Simulation summary

optB88-vdW predicts that the (100) surface of C49 TiSi2 in Cmcm (3.5 Å film) has a work function of 4.50 eV. In the lab, TiSi2 (Fddd) shows a work function of 3.95 eV.

WC gives the (110) surface of Li4SrN2 in I41/amd (4.0 Å film) a work function of 2.38 eV.

DFT-PBEsol predicts that the (10-10) surface of delta-AuSn in P63/mmc (18.8 Å film) has a work function of 4.32 eV.

DFT-PBE predicts that a (010) film of BeNi3Al2 (about 12 Å thick ({110} on the underlying cubic axes), with Ga for the outermost Al) has a work function of 4.63 eV.

DFT-r2SCAN gives the (110) surface of Si2SnGe in P4/mmm (5.4 Å film) a work function of 4.49 eV.

DFT-r2SCAN gives the (010) surface of FeTeS in Pmn21 (9.7 Å film) (remark: doubtful) a work function of 5.11 eV.

DFT-PBE predicts that the (100) surface of W2MoSi6 in C2/m (11.8 Å film) has a work function of 4.77 eV.

DFT-PBEsol gives a 2D sheet of orthorhombic WTe2 (tungsten telluride) in Pmn2_1, no. 31 (3 layers) a work function of 4.32 eV. Experimentally, WTe2 (Pmn21) has a work function of 4.9 eV ((001) face, laser ARPES).

DFT-PBEsol predicts that the (010) facet of FeB-type YNi (4.1 Å film) (remark: doubtful) has a work function of 3.22 eV.

DFT-r2SCAN gives the (11-20) facet of hexagonal TiClF in P6_3/mmc, no. 194 (4.0 Å film) (remark: doubtful) a work function of 4.02 eV.

vdW-DF-C09 predicts that the (100) facet of monoclinic intermetallic AgIn in C2/m, no. 12 (12.2 Å film) has a work function of 3.99 eV.

vdW-DF-cx predicts that the (110) facet of orthorhombic intermetallic Ti2GaAl in Pmmm, no. 47 (9.3 Å film) has a work function of 4.11 eV.

DFT (LDA) predicts that the (110) facet of cubic intermetallic CuGaAl in F-43m, no. 216 (10.1 Å film) has a work function of 4.80 eV.

DFT-PBEsol predicts that a neutral tellurium antisite on the gallium site (Te_Ga) in a sheet of GaTe (gallium telluride) (36-atom cell) (remark: doubtful) has a work function of 4.83 eV.

DFT (LDA) predicts that a 2D sheet of monoclinic YNbSe4 (yttrium niobium selenide) in P2/m, no. 10 (1 layer) has a work function of 5.93 eV.

r2SCAN+rVV10 predicts that the (001) surface of Cd in I4/mmm (13.1 Å film) has a work function of 3.89 eV. As measured, Cd (hexagonal close-packed, P63/mmc) has a work function of 4.07 eV (photoelectric).

DFT-PBE predicts that the (110) facet of tetragonal HfNbCN in P4/mmm, no. 123 (6.7 Å film) has a work function of 2.99 eV.

DFT-PBEsol gives the (010) surface of TiVO4 in Cmmm (13.0 Å film) a work function of 5.31 eV.

DFT-PBE gives the (100) surface of PdAuCu2Sn2 in I4mm (6.0 Å film) a work function of 4.55 eV.

DFT-PBEsol gives the (110) facet of delta-TiH2 in Fm-3m, no. 225 (10.8 Å film) a work function of 3.25 eV.

DFT-r2SCAN gives the (001) facet of orthorhombic intermetallic MgAg2 in Immm, no. 71 (8.8 Å film) a work function of 4.13 eV.

revPBE gives the (10-10) surface of Ta2NbC3 in P-3m1 (10.9 Å film) a work function of 3.82 eV.

DFT-PBE predicts that the (010) surface of NbW in Cmmm (4.6 Å film) has a work function of 4.54 eV.

DFT-PBE predicts that the (010) facet of monoclinic W3Ge2Si4 in C2/m, no. 12 (9.1 Å film) has a work function of 4.22 eV.

DFT-PBEsol predicts that the (11-20) surface of Sb2InP3 in P-6m2 (9.2 Å film) has a work function of 4.44 eV.

DFT-PBE gives a (0001) film of Cu3Sn (about 9 Å thick) a work function of 4.41 eV.

DFT-PBE predicts that a sheet of VCrO2Br2 (remark: doubtful) has a work function of 5.19 eV.

vdW-DF-cx predicts that the (100) surface of LaIr2Si2 in I4/mmm (8.3 Å film) has a work function of 3.91 eV.

r2SCAN+rVV10 predicts that the (11-20) facet of hexagonal intermetallic HfZr in P-6m2, no. 187 (12.9 Å film) has a work function of 3.17 eV.

r2SCAN+rVV10 predicts that a 2D sheet of 1T-VTe2 in P-3m1, no. 164 (2 layers) has a work function of 5.03 eV. Experiment gives VTe2 (P-3m1) a work function of 4.7 eV (film, 1 layer, (001) face, 300 K, synchrotron photoemission).

DFT (LDA) predicts that the (110) facet of orthorhombic intermetallic Fe2PtPd in Pmmm, no. 47 (4.3 Å film) has a work function of 5.12 eV.

DFT (LDA) predicts that a sheet of TiGePTe2 in R3m (3 layers) (remark: doubtful) has a work function of 5.13 eV.